- CuAu-I-type PtMn, uniaxially strained by +2.25% along [100], zero transverse strain: PBEsol+DMFT computed band gap 0.00 eV; vs expt.: unstrained PtMn (P4/mmm): band gap 0 eV (metallic, no gap)